At the r2SCAN+D3(BJ) level, ordered Si0.75Ge0.25SSe (space group No. 44) shows a formation energy per atom of -0.58 eV atom⁻¹. At the r²SCAN level, Na2Li2CaP2 (space group No. 166) (-2.4% uniaxial strain along [1-100]) shows a static dielectric constant of 13.7. At the r²SCAN level, LaCuO3 (space group No. 167) (-1.2% uniaxial strain along [11-20]) shows an a-axis length of 5.490 angstrom, a c of 13.23 angstrom, a crystallographic density D_x of 7.287 g cm⁻³, a mean NN distance of 2.046 angstrom, a shortest bond length from La to its first coordination sphere of 2.475 angstrom and a longest La bond length in the first coordination shell of 2.806 angstrom. Experiment gives unstrained LaCuO3 (R-3c) a = 5.499, c = 13.217 Å (diffraction). According to GGA-PBEsol, GaAlPSb (space group Pmm2) has an aggregate shear-wave velocity V_S of 2.955 km/s and a Debye temperature from elastic constants of 337.8 K. At the AM05 level, Rh3PtB4 (space group No. 21) (remark: doubtful: it includes the strain energy of another functional's geometry) shows an energy of mixing ΔE_mix (reference states: PtB and RhB, both in space group I4/mmm) of 41.37 meV per atom. At the rev-vdW-DF2 level, BaSb2O6 (space group P4/mmm) (remark: doubtful: it includes the strain energy of another functional's geometry) shows a formation energy per atom of -1.84 eV atom⁻¹. According to r²SCAN, ZnCuIr4Sn4 (space group No. 12) has a mean interatomic distance between zinc and its 6 nearest neighbouring atoms of 2.668 angstrom and a mean interatomic distance between copper and its 6 nearest neighbouring atoms of 2.671 angstrom. At the PET-MAD-S 1.6 (machine-learned potential) level, ordered Mg0.25Cd0.25Hg0.25Zn0.25S (space group No. 6) shows a volume per atom of 23.3 A^3/atom. According to revTPSS, SrMgAl3 (space group No. 119) has a formation energy per atom of -0.16 eV atom⁻¹. At the r2SCAN+D3(BJ) level, Ti2SSeTe2 (space group Pm) shows a lowest zone-center optical phonon frequency (negative if imaginary) of 91.53 cm-1. At the CHGNet 0.3.0+D3(BJ) (machine-learned potential) level, Sb2S2Se (space group No. 166) (at 1.5 GPa) (remark: doubtful: it relaxed to a cell whose proportions differ from the given one's by over 8%; without LO-TO splitting) shows a highest-frequency Γ mode without LO–TO splitting of 313 cm-1. According to HSE, Ba2PtH4 (space group No. 139) has an electron band mass of 0.50 m₀. According to HSE06+BSE, SrZrO3 (space group No. 12) has a binding energy E_b of the lowest-energy direct exciton of 0.675 eV and an index of refraction at 589 nm (excitons included) of 2.011. According to r²SCAN, NaBiF6 (space group No. 148) (remark: doubtful) has a hole conductivity effective mass (directional harmonic mean) of 7.901 m₀. At the LDA level, Cu2HgSnS2Te2 (space group Fmm2) shows a near-Fermi-level density of states (DOS, window half-width ≈ 0.4 eV) of 0.214 states/eV per atom. At the GGA-PBEsol level, MoNbNi (space group No. 46) shows a room-temperature resistivity of 60.8 μΩ cm.